First-principles data

strontium aluminum oxide Sr2Al2O5 [Cc] / r²SCAN / theoretical band gap 4.40 eV
cesium telluride Cs2Te [P6_3/mmc] / r2SCAN+rVV10 / density ρ 3.86 g cm⁻³ / energy relative to competing phases 149 meV atom⁻¹ / E_coh 2.46 eV/atom [lab value: Cs2Te (Pnma): density 4.3 g/cm³ (pycnometric)]
GaMoO2 [P21/m] / r²SCAN / density ρ 6.92 g cm⁻³ / energy relative to competing phases 128 meV atom⁻¹ / E_coh 5.12 eV/atom / N(EF) 0.08 per eV per atom
aluminum molybdenum oxide Al2MoO5 [C2/m] / r²SCAN / density ρ 4.38 g cm⁻³ / energy relative to competing phases 66 meV atom⁻¹ / E_coh 6.17 eV/atom
magnesium indium nitride Mg3InN3 [P2/m] / r²SCAN / bulk modulus K 120 GPa
MnO6SSr [P2_1/m] / r2SCAN+U / mean atomic volume 12.9 Å³/atom
CsMn2SbBr2 [P222] / r²SCAN / heat of formation -1.03 eV/atom
tungsten boride WB2 [Pnma] / r²SCAN / bulk modulus K 289 GPa [lab value: WB2 (P63/mmc): bulk modulus 349 GPa (powder, ultrasonic)]
BaCuNbS4 [I-4] / r²SCAN / heat of formation -1.37 eV/atom
ruthenium arsenide Ru3As2 [P6_3/mmc] / r2SCAN+rVV10 / density ρ 10.40 g cm⁻³ / energy relative to competing phases 387 meV atom⁻¹ / E_coh 5.13 eV/atom / N(EF) 0.73 per eV per atom
bismuth scandium telluride BiScTe3 [Pnma] / r2SCAN+rVV10 / density ρ 6.42 g cm⁻³ / energy relative to competing phases 34 meV atom⁻¹ / E_coh 3.68 eV/atom
GeO4Pd [Cmmm] / r²SCAN / mean atomic volume 10.0 Å³/atom
MnAl2 intermetallic [P4/nmm] / r²SCAN / maximum magnetic moment on an individual atom 3.07 μ_B / net magnetization 0.00 T / abs(P(EF)) 0.00 % / min(E_non-FM) − EFM -44.2 meV per magnetic atom
SrAgSb [P63/mmc] / r2SCAN+rVV10 / modulus of rigidity 32 GPa / tensile modulus 80 GPa
AsMn4Po2 [I4/mmm] / r²SCAN / heat of formation -0.31 eV/atom
Mg5V3O8 [R-3m] / r2SCAN+U / density ρ 4.35 g cm⁻³ / energy relative to competing phases 7 meV atom⁻¹
Mg2CrAu intermetallic [P4/mmm] / r²SCAN / mean atomic volume 17.8 Å³/atom
aluminum niobium vanadium telluride Al2NbVTe6 [C2/c] / r2SCAN+rVV10 / maximum magnetic moment on an individual atom 2.50 μ_B / net magnetization 0.04 T / abs(P(EF)) 14 % / min(E_non-FM) − EFM -32 meV per magnetic atom
BiFrPo2 [R-3m] / r2SCAN+rVV10 / bulk modulus K 26 GPa
P2S6Zr [P4_2/m] / G0W0@r2SCAN / theoretical Eg,dir − Eg (G0W0, no excitonic effects) 0.35 eV
palladium titanium sulfide PdTiS2 [P2_1/m] / r2SCAN+rVV10 / heat of formation -1.09 eV/atom
AsGaPoZn [P3m1] / r²SCAN / heat of formation -0.30 eV/atom
BeNOSc [Pca2_1], (110) facet / r²SCAN / γ_surf 1.46 J/m^2
INbO2 [Pnma] / r2SCAN+D4 / heat of formation -2.24 eV/atom